Calculations on Co2Ni (P-3m1) (on the lattice of Co2Pt) with PBEsol yield an electronic DOS in a window of about ±0.2 eV centered on the Fermi energy of 1.204 states/eV per atom, a Fermi velocity averaged over the Fermi surface of 2.767 10⁵ m/s, a degree of spin polarisation around E_F of -72.56 % and a maximum spin magnetic moment on a single atom of 1.752 Bohr magnetons.
Calculations on MoPt2 (No. 71) (+2% (010) biaxial strain) with PBEsol yield an electronic DOS in a window of about ±0.2 eV centered on the Fermi energy of 0.607 states/eV per atom, a Fermi velocity averaged over the Fermi surface of 5.188 10⁵ m/s, an energy relative to the unstrained structure of 15.25 meV/atom and a mean in-plane stress σ_∥ (positive = tensile) of 7.784 GPa.
With r2SCAN, we obtain for ScPt2Zn (No. 225) an electronic DOS in a window of about ±0.2 eV centered on the Fermi energy of 0.502 states/eV per atom and a Fermi velocity averaged over the Fermi surface of 7.193 10⁵ m/s.
With r2SCAN, we obtain for CuAg2N (No. 12) an electronic DOS in a window of about ±0.2 eV centered on the Fermi energy of 0.357 states/eV per atom.
With PBEsol+SOC, we obtain for Zr3TaSn2 (P-3m1) an electronic DOS in a window of about ±0.2 eV centered on the Fermi energy of 0.656 states/eV per atom.
With r2SCAN, we obtain for MoCo4Al5 (No. 123) (-1.2% (001) biaxial strain) an electronic DOS in a window of about ±0.2 eV centered on the Fermi energy of 0.533 states/eV per atom, an energy relative to the unstrained structure of 1.682 meV/atom and a mean in-plane stress σ_∥ (positive = tensile) of -1.372 GPa.
With LDA, we obtain for NiAs-type TiTe (P63/mmc) an electronic DOS in a window of about ±0.2 eV centered on the Fermi energy of 0.610 states/eV per atom and a Fermi velocity averaged over the Fermi surface of 2.130 10⁵ m/s.
Calculations on In2Ga2N3As (No. 6) with WC yield an electronic DOS in a window of about ±0.2 eV centered on the Fermi energy of 0.106 states/eV per atom.
Calculations on Zr3Ti2VCu2 (No. 5) with r2SCAN yield an electronic DOS in a window of about ±0.2 eV centered on the Fermi energy of 0.891 states/eV per atom, a degree of spin polarisation around E_F of -17.40 % and a maximum spin magnetic moment on a single atom of 2.012 Bohr magnetons.
With optB88-vdW, we obtain for NiAg2Sn4 (No. 12) an electronic DOS in a window of about ±0.2 eV centered on the Fermi energy of 0.390 states/eV per atom.
Calculations on CrAs2Se6 (No. 146) with TM yield an electronic DOS in a window of about ±0.2 eV centered on the Fermi energy of 0.598 states/eV per atom and a maximum spin magnetic moment on a single atom of 2.705 Bohr magnetons.
Calculations on Ti2CSn (No. 194) (same cell size and shape as Ti2CGe) with r2SCAN yield an electronic DOS in a window of about ±0.2 eV centered on the Fermi energy of 0.371 states/eV per atom.
With HLE17, we obtain for Hf5Ni3 (P4/mmm) (on the lattice of Ti5Ni3) an electronic DOS in a window of about ±0.2 eV centered on the Fermi energy of 0.896 states/eV per atom.
With r2SCAN+rVV10, we obtain for cupric oxide (No. 64) (relaxed from Cmc2_1) (remark: doubtful: differences from other cells or methods may come from unequal k-meshes, smearings or other settings) an electronic DOS in a window of about ±0.2 eV centered on the Fermi energy of 0.689 states/eV per atom and a relative energy vs. the Cmce polymorph of 2.60 meV/atom.
Calculations on Ti5TeS3 (No. 8) (same cell size and shape as Zr5TeS3) with LDA (remark: doubtful: a control may not isolate what it is meant to, or may not be quite as described) yield an electronic DOS in a window of about ±0.2 eV centered on the Fermi energy of 0.761 states/eV per atom.
Calculations on Sn3S3Se2Te (P3m1) with rev-vdW-DF2 yield an electronic DOS in a window of about ±0.2 eV centered on the Fermi energy of 0.224 states/eV per atom.
Calculations on Zr2TiGe2 (No. 127) (same cell size and shape as Zr2TiSi2) with WC yield an electronic DOS in a window of about ±0.2 eV centered on the Fermi energy of 0.996 states/eV per atom.
With PBEsol, we obtain for Ni3As2Te2 (No. 12) (remark: doubtful: the average over energy may be far from the value at the Fermi level itself, and can even change the other way) an electronic DOS in a window of about ±0.2 eV centered on the Fermi energy of 0.549 states/eV per atom.
With r2SCAN, we obtain for Mn3P (No. 63) (remark: not the ground state) an electronic DOS in a window of about ±0.2 eV centered on the Fermi energy of 0.629 states/eV per atom, a degree of spin polarisation around E_F of -11.67 % and a maximum spin magnetic moment on a single atom of 3.607 Bohr magnetons.
With PBEsol+U+SOC, we obtain for Y2ZrO2 (No. 139) an electronic DOS in a window of about ±0.2 eV centered on the Fermi energy of 0.997 states/eV per atom.
Calculations on Ta2Mn3Al (P4/mmm) with vdW-DF-C09 yield an electronic DOS in a window of about ±0.2 eV centered on the Fermi energy of 1.069 states/eV per atom, a degree of spin polarisation around E_F of -72.40 % and a maximum spin magnetic moment on a single atom of 1.295 Bohr magnetons.
Calculations on RuFe2ZnC (No. 123) (+3.6% [001] uniaxial strain) with HSE06 (remark: doubtful) yield an electronic DOS in a window of about ±0.2 eV centered on the Fermi energy of 0.243 states/eV per atom, a degree of spin polarisation around E_F of -13.40 % and a maximum spin magnetic moment on a single atom of 2.700 Bohr magnetons.
With HSE06, we obtain for Hf7AlN2 (Fm-3m) (on the lattice of Ti7AlN2) an electronic DOS in a window of about ±0.2 eV centered on the Fermi energy of 0.555 states/eV per atom, a G_Hill of 140.4 GPa, a Young's modulus E in the Hill approximation of 373.3 GPa, a c11 of 602.0 GPa, a c12 of 244.3 GPa and a c44 of 119.4 GPa.
Calculations on Ti6Bi2O (No. 12) with LDA yield an electronic DOS in a window of about ±0.2 eV centered on the Fermi energy of 0.884 states/eV per atom.
With optB88-vdW, we obtain for TaPt2S3Se3 (No. 156) an electronic DOS in a window of about ±0.2 eV centered on the Fermi energy of 0.262 states/eV per atom.
With PBEsol, we obtain for Al2GaSb2As (No. 107) an electronic DOS in a window of about ±0.2 eV centered on the Fermi energy of 0.497 states/eV per atom.
With AM05, we obtain for L12 Fe3Ge (parallel spins) an electronic DOS in a window of about ±0.2 eV centered on the Fermi energy of 0.815 states/eV per atom, a Fermi velocity averaged over the Fermi surface of 2.283 10⁵ m/s, a degree of spin polarisation around E_F of -66.31 % and a maximum spin magnetic moment on a single atom of 2.119 Bohr magnetons. Experimentally, Fe3Ge (Pm-3m) has an ordered moment of 2.2 μB (for Fe, by magnetisation measurements).
Calculations on ScHfPd4Si2 (No. 38) with PBEsol yield an electronic DOS in a window of about ±0.2 eV centered on the Fermi energy of 0.441 states/eV per atom, a G_Hill of 73.04 GPa, a Young's modulus E in the Hill approximation of 192.3 GPa, a ν_VRH of 0.316, a polycrystalline longitudinal sound velocity of 5.373 km/s and a transverse elastic wave velocity in the polycrystal of 2.785 km/s.
Calculations on germanium carbide (No. 156) (-3% (0001) biaxial strain) with GFN1-xTB (tight binding) (remark: doubtful: it relaxed to a cell whose proportions differ from the given one's by over 8%) yield an electronic DOS in a window of about ±0.2 eV centered on the Fermi energy of 0.202 states/eV per atom, an energy relative to the unstrained structure of 29.49 meV/atom and a mean in-plane stress σ_∥ (positive = tensile) of -12.62 GPa.
With HSE06, we obtain for Ti2NbPt (No. 40) an electronic DOS in a window of about ±0.2 eV centered on the Fermi energy of 0.550 states/eV per atom.
Calculations on Zr6NiGa2 (No. 189) with PBEsol yield an electronic DOS in a window of about ±0.2 eV centered on the Fermi energy of 1.129 states/eV per atom.
With r2SCAN, we obtain for ordered Sr0.25Ca0.75Cu (No. 156) (+2% [1-100] uniaxial strain) an electronic DOS in a window of about ±0.2 eV centered on the Fermi energy of 0.519 states/eV per atom, an energy relative to the unstrained structure of 1.872 meV/atom and a uniaxial stress (tension positive) of 1.048 GPa.